compound & symmetry & case & functional & remark & result & expt. \\
\hline
Ba3Ag2Sn2 & - & (001)-oriented film, roughly 8 angstroms thick, using the ordered phase's crystallographic axes, outermost tin atoms replaced by indium & GGA-PBEsol & - & work function 2.59 eV & - \\
monoclinic CaMnF6 & #12 & - & HSEsol & doubtful & m_h* (harmonic average over directions) 5.581 m0 & - \\
zircon-type scandium vanadate & #141 & - & HSE06 & - & calculated bandgap energy 4.23 eV & optical gap = 3.49 eV (77 K, lowest band of the luminescence excitation spectrum) \\
TiRh3 & - & (111)-oriented film, around 13 angstroms thick, outermost rhodium swapped out for iridium & HSE06 & - & density of states N(E) averaged over approximately E_F ± 0.2 eV 0.637 states/eV per atom & - \\